First-principles data

With MS1, we obtain for Cd substituting for Ga (next to 1 Ga, 5 Hf and 3 Zn) in Hf3ZnGa3 [C2/m] (1 in 18) (remark: doubtful: it includes the strain energy of another functional's geometry) a substitution energy of 1.33 eV.
Calculations on a (100)-oriented BaAg2In2 surface [P4/nmm] (film thickness 4.8 Å) with PBEsol (remark: doubtful: the cells may differ in a second way, such as a distortion that only some of them made, so their differences needn't come from the stated change) yield a work function of 3.54 eV.
With vdW-DF2, we obtain for a slab model of the (0001) surface of FeCo4 (thickness ≈ 8 Å, indexed as {111} in the underlying cubic cell, Ni substituted for the outermost Co) a density of states within about 0.2 eV of the Fermi level of 1.425 states/eV per atom, a spin polarisation near the Fermi level of -75.88 % and a largest spin moment on one atom of 2.623 μB.
Calculations on the (001) surface of perovskite YGaO3 [Pnma] (10.5 Å film) with r²SCAN+D3(BJ) yield a surface energy of 1.82 J/m2.
With r2SCAN, we obtain for a (100)-oriented CrPd8 surface [I4/mmm] (film thickness 8.2 Å) (remark: not the ground state) a density of states within about 0.2 eV of the Fermi level of 1.575 states/eV per atom, a spin polarisation near the Fermi level of 48.10 % and a largest spin moment on one atom of 3.374 μB.
Calculations on PtCu5 [P4/mmm] with HSE06 yield a volume of 12.6 Å³/atom.
Calculations on a (110)-oriented WRh surface [P4/mmm] (film thickness 7.7 Å) with WC yield a density of states within about 0.2 eV of the Fermi level of 1.062 states/eV per atom.
Calculations on a (100)-oriented ordered Mg0.75Zn0.25Ga surface [Immm] (film thickness 7.5 Å) with HSE06 (remark: doubtful) yield a density of states within about 0.2 eV of the Fermi level of 0.314 states/eV per atom.
With r²SCAN+SOC, we obtain for Ta4WSe10 [Cm] (remark: doubtful: it includes the strain energy of another functional's geometry) a formation energy of -0.86 eV/atom.
Calculations on BeCd3Te4 [I-42m] with HSE06 yield a calculated widest gap near the Fermi level of 2.041 eV and a calculated gap between filled and empty levels of 2.041 eV.
With MS1, we obtain for Sr3SiO [Imma] a volume of 26.1 Å³/atom. In the lab, Sr3SiO (Pnma) shows a volume of 25.54 Å³/atom (diffraction).
With r2SCAN, we obtain for Br substituting for Te in Sc7Te [Cmcm] (1 in 4) a substitution energy of 0.64 eV.
Calculations on the neutral point defect Vac_Fe (site 4 of 4) in MnFe9Co2 [P4/mmm] (24-site supercell) with PBEsol+DMFT yield a largest lasting moment of a d shell in the paramagnet of 2.905 μB and a largest instantaneous moment of a d shell of 3.280 μB.
With PBEsol+DMFT, we obtain for AgCrTiS4 [P2/m] a largest lasting moment of a d shell in the paramagnet of 3.045 μB and a largest instantaneous moment of a d shell of 3.281 μB.
With HSE06, we obtain for the neutral point defect Al_Ti (site 1 of 2) in Al4Ti3C6 [R-3m] (52-site supercell) a density of states within about 0.4 eV of the Fermi level of 0.121 states/eV per atom.
Calculations on the (110) surface of Sr4ZnIn [P4/mmm] (8.4 Å film) with SOGGA yield a density of states within about 0.2 eV of the Fermi level of 0.904 states/eV per atom.
With rev-vdW-DF2, we obtain for diindium pentatelluride (In2Te5) [C2/m] an electron effective mass of 0.25 m_e.
Calculations on the point defect As_Se (next to 3 Be and 1 Zn) in Be2HgZnSe4 [Cm] (4.17% As substitution) with r2SCAN yield a lattice constant a of 13.19 Å, a lattice constant b of 3.863 Å, a lattice constant c of 6.778 Å, a mean distance from the doped site to its 4 nearest neighbours of 2.288 Å and a change in volume per atom of -0.467 %.
Calculations on a (010)-oriented MnCoAlB2 surface [Amm2] (film thickness 10.1 Å) with PBEsol yield a mean distance to the nearest neighbour of 1.977 Å, a distance between the film's outermost nuclei of 8.720 Å and a shortest distance between two atoms of 1.743 Å.
Calculations on CsGaBr4 [Pnma] with MS0 (remark: doubtful: it includes the strain energy of another functional's geometry) yield a formation energy of -1.41 eV/atom.
With PBEsol, we obtain for the (11-20) surface of HfTe [P-6m2] (9.2 Å film) a density of states within about 0.2 eV of the Fermi level of 0.588 states/eV per atom.
With r²SCAN+SOC, we obtain for the point defect Tl_Al in Pt4Pd3Al [C2/m] (substituted fraction x = 1/4) a density of states within about 0.4 eV of the Fermi level of 0.943 states/eV per atom.
Calculations on La2YSb3O8I2 [I4mm] with HSE06 yield a density of 6.291 g/cm³, a mean distance to the nearest neighbour of 2.357 Å, a lattice constant a of 5.520 Å, a lattice constant c of 19.30 Å, a mean distance from Y to its 4 nearest neighbours of 2.255 Å and a mean distance from Sb to its 4 nearest neighbours of 2.156 Å.
With HSE06, we obtain for a (110)-oriented NbRu2Fe surface [P4/mmm] (film thickness 8.8 Å) a calculated band gap of 0.00 eV.